DFT results

According to DFT (PBEsol), tetragonal ordered CdS0.2Se0.8 (I-4m2) has a bulk modulus of 54 GPa.

At the PET-OMAD-S (machine-learned potential) level, tetragonal Al4Mg5Zn4 (I4/m) shows a bulk modulus of 55 GPa.

According to AM05, monoclinic niobium pentoxide (C2/m) (remark: doubtful: a label or description may not fit the structure that was computed) has a bulk modulus of 69 GPa.

According to DFT (PBEsol), Ba3Cu2O5 (Immm) has a bulk modulus of 100 GPa.

As measured, CdSe (P63mc) has a bulk modulus of 53 GPa. At the DFT (PBEsol) level, CdSe (P42/mnm) shows a bulk modulus of 48 GPa.

According to PET-OMat-S (machine-learned potential), rhombohedral Al2Te6Zn3 (R3) has a bulk modulus of 29 GPa.

At the DFT (PBEsol) level, orthorhombic Ca3Ga3Hf2Ir3Ti (Imm2) shows a bulk modulus of 133 GPa.

According to PET-OMat-S (machine-learned potential), orthorhombic Ru3TaTi2 (Cmmm) has a bulk modulus of 219 GPa.

According to PET-OMat-S (machine-learned potential), tetragonal FeHf3Rh2 (P4/mmm) has a bulk modulus of 173 GPa.

At the DFT (r2SCAN) level, triclinic ordered LiAl0.5Ga0.5Se0.5Te1.5 (P1) shows a bulk modulus of 32 GPa.

At the DFT (PBEsol) level, Ag2AlGaSTe3 (P1) shows a bulk modulus of 53 GPa.

According to DFT (PBEsol), trigonal F6Li2Te (P312) has a bulk modulus of 39 GPa.

At the DFT (PBEsol) level, hexagonal CdGe2Mn3 (P6/mmm) shows a bulk modulus of 113 GPa.

At the DFT (PBEsol) level, orthorhombic AgMg2Pd3Zn2 (Fmmm) shows a bulk modulus of 122 GPa.

At the DFT (PBEsol) level, tetragonal AlRu4Ti5 (P4/mmm) shows a bulk modulus of 198 GPa.

At the MACE-MPA-0 (machine-learned potential) level, monoclinic gallium tantalate (C2/m) shows a bulk modulus of 156 GPa.

At the PET-OMat-S (machine-learned potential) level, orthorhombic CoPd5 (Cmmm) shows a bulk modulus of 155 GPa.

According to MACE-MPA-0 (machine-learned potential), monoclinic CdPbRb4SnZn (Cm) has a bulk modulus of 10 GPa.

As measured, MgTiO3 (R-3) has a bulk modulus of 161 GPa (single crystal, high-pressure single-crystal X-ray diffraction). According to MACE-MPA-0 (machine-learned potential), LiNbO3-type MgTiO3 (R3c) has a bulk modulus of 155 GPa.

At the PET-MAD-S 1.6 (machine-learned potential) level, tetragonal HfNbTa (I4mm) shows a bulk modulus of 119 GPa.

According to PET-MAD-S 1.6 (machine-learned potential), RaAg2SnSe4 (I222) has a bulk modulus of 32 GPa.

At the MACE-MPA-0 (machine-learned potential) level, orthorhombic ordered PtGe0.5Si0.5 (Pmc2_1) shows a bulk modulus of 170 GPa.

According to DFT (r2SCAN), orthorhombic ordered LaCuAl0.5Ga2.5 (Amm2) has a bulk modulus of 85 GPa.

According to PET-OMat-S (machine-learned potential), cubic ordered Na0.625Li0.375 (Im-3m) has a bulk modulus of 9 GPa.